When MgCu$_{4}$Tl (space group F$\bar{4}$3m) is calculated with rVV10, the mean atomic volume is 16 Å³/atom.
We ran DFT-LDA on SrHgSi (space group P63/mmc) (+1.6% uniaxial strain along [0001]) and found that its calculated energy band gap is 0.0 eV.
We ran HSE06 hybrid DFT on Na2AgAs (space group Cmcm) and found that its calculated minimum vertical band gap is 1.187 eV.
We ran PET-MAD-S 1.6 (machine-learned potential) on BaAg2GeS2Te2 (space group C2) (remark: without LO-TO splitting) and found that its highest-frequency Γ mode without LO–TO splitting is 364 cm^-1.
When Tl4InBr3I2 (space group C2/m) is calculated with GGA-PBEsol, the compression modulus is 17 GPa.
We ran r2SCAN meta-GGA on Ba$_{2}$Mn$_{2}$FeCoP$_{4}$ (space group C222) and found that its unit-cell edge length a is 5.397 angstrom, its cell parameter along the b axis is 12.35 angstrom, its unit-cell parameter c is 5.398 angstrom, its ρ$_{calc}$ is 5.755 g cm⁻³, its mean nearest-neighbour distance is 2.425 angstrom and its minimum first-shell distance around Co is 2.209 angstrom.
When Rb$_{2}$PdH$_{6}$ (space group Fm$\bar{3}$m) is calculated with r2SCAN meta-GGA (remark: without LO-TO splitting), the highest-frequency Γ mode without LO–TO splitting is 1967 cm^-1.
When Cd$_{3}$HgS$_{2}$Se$_{2}$ (space group P3m1) is calculated with PET-OMat-S (machine-learned potential), the compression modulus is 47 GPa.
We ran r2SCAN meta-GGA on C49 titanium disilicide and found that its mean atomic volume is 14 Å³/atom. As measured, TiSi2 (Fddd) has a volume of 14.14 Å³/atom (diffraction).
We ran SG4 on HfW (space group P4/nmm) and found that its electronic density of states near the Fermi level (within about 0.2 eV) is 1.276 states/eV per atom and its average band velocity magnitude at E$_{F}$ is 3.336 10⁵ m/s.
When NaAlSiSe$_{4}$ (space group I$\bar{4}$) is calculated with HSE06 hybrid DFT, the ΔE$_{f}$ is -0.9 eV per atom.
When LaAl (space group P6$_{3}$/mmc) is calculated with r2SCAN meta-GGA, the bulk resistivity at room temperature is 66 uOhm cm.
We ran BLYP on Sc$_{3}$Zn$_{2}$Ga (space group P$\bar{3}$m1) ((0001) plane strained biaxially by +0.8%) and found that its electronic density of states near the Fermi level (within about 0.2 eV) is 0.840 states/eV per atom.
We ran HSE06 hybrid DFT on AuZnIn2 (space group P63/mmc) and found that its calculated energy band gap is 0.0 eV.
When Sc$_{2}$GaAl$_{2}$N$_{5}$ (space group R$\bar{3}$m) is calculated with GGA-PBEsol, the static relative permittivity is 38.
We ran SevenNet-l3i5 (machine-learned potential) on MnRh (space group Pmma) (remark: not the ground state) and found that its lowest q = 0 optical phonon frequency ν$_{opt}$ (minus sign if imaginary) is 40.60 cm^-1.
When TaNbCSe$_{2}$ (space group P3m1) is calculated with BEEF-vdW, the lowest q = 0 optical phonon frequency ν$_{opt}$ (minus sign if imaginary) is 101.9 cm^-1.
We ran r2SCAN meta-GGA on BeTe (space group Fm-3m) and found that its ρ$_{calc}$ is 5.862 g cm⁻³, its mean nearest-neighbour distance is 2.685 angstrom, its unit-cell edge length a is 5.369 angstrom and its minimum distance from Be to any other atom is 2.685 angstrom. When BeTe (F-43m) is measured, the density is 5.09 g/cm³.
We ran PET-OMAD-S (machine-learned potential) on RhIn2 (space group Fm-3m) (on the lattice of AuIn2) (remark: without LO-TO splitting) and found that its highest-frequency Γ mode without LO–TO splitting is 115 cm^-1.
When CaPt$_{3}$Si (space group I4mm) is calculated with r2SCAN meta-GGA, the c-axis resistivity–mean free path product is 33.51 10⁻¹⁶ Ω m².
We ran DD-RSH-CAM on lead(II) bromide (PbBr$_{2}$) (space group Pnma) (in the PbCl$_{2}$ lattice) and found that its calculated minimum vertical band gap is 4.284 eV.
When CsLiCdS$_{2}$ (space group P3m1) is calculated with MS1, the ΔE$_{f}$ is -1.1 eV per atom.
When YPtZnAl2 (space group I4mm) is calculated with GGA-PBEsol, the compression modulus is 106 GPa.
When ZrTi$_{2}$NbGe$_{2}$ (space group P4mm) is calculated with PET-OMat-S (machine-learned potential), the stiffness matrix element C44 is 78.39 GPa and the Poisson's ratio (Voigt–Reuss–Hill average) is 0.312.
We ran GGA-PBEsol on molybdenum diarsenide (MoAs$_{2}$) (space group C2/m) and found that its mean atomic volume is 17 Å³/atom. In experiments on MoAs2 (C2), the volume is 16.77 Å³/atom (diffraction).
We ran GGA-PBEsol on TiVMoPt (space group F-43m) and found that its bulk resistivity at room temperature is 45 uOhm cm.
When Zn2Sc3InO8 (space group R-3m) (on the lattice of Zn2Al3InO8) is calculated with WC, the calculated energy band gap is 3.1 eV.
We ran GGA-PBEsol on CsSnTlCl$_{6}$ (space group P312) and found that its stiffness matrix element C33 is 10.86 GPa, its stiffness matrix element C44 is 5.22 GPa, its Poisson's ratio (Voigt–Reuss–Hill average) is 0.404, its longitudinal sound speed in the polycrystalline material is 2.129 km/s, its transverse wave speed c$_{T}$ in a polycrystalline solid is 0.853 km/s and its Debye temperature from elastic constants is 86.76 K.
We ran GGA-PBEsol on SrRhGa (space group P4/nmm) ((001) plane strained biaxially by -0.75%) and found that its mean atomic volume is 23 Å³/atom.
We ran PET-OMAD-S (machine-learned potential) on CsH$_{2}$N (space group P1) and found that its ΔE$_{f}$ is -0.4 eV per atom. In the lab, CsH2N (P4/nmm) shows a formation enthalpy of -118.4 kJ/mol, or -0.3068 eV/atom (powder, 298.15 K, National Bureau of Standards selected thermochemical value).
We ran SevenNet-l3i5 (machine-learned potential) on ordered Cd$_{0.5}$Zn$_{0.5}$Se (space group R3m) ((0001) plane strained biaxially by +2%) and found that its energy relative to the unstrained structure is 5.528 meV/atom and its average in-plane stress (σ$_{xx}$ + σ$_{yy}$)/2 (tensile > 0) is 1.636 GPa.
When ScIrGa$_{2}$ (space group Cmcm) is calculated with r2SCAN meta-GGA, the unit-cell edge length a is 4.197 angstrom, the cell parameter along the b axis is 9.637 angstrom, the unit-cell parameter c is 6.609 angstrom, the ρ$_{calc}$ is 9.357 g cm⁻³, the mean nearest-neighbour distance is 2.591 angstrom and the minimum first-shell distance around Ga is 2.536 angstrom.